{"compound": "NbS₂", "space_group": "R3̄m, rhombohedral", "system": "2D form, 3 layers", "method": "PBE+D3(BJ)", "electronic DOS in a window of about ±0.2 eV centered on the Fermi energy [states/eV per atom]": 0.576}
{"compound": "SrZrO₃", "space_group": "Imma, orthorhombic", "method": "GGA-PBEsol", "V/N [Å³ per atom]": 13.8, "lab value": "SrZrO3 (Pnma): volume = 13.79 Å³/atom (diffraction)"}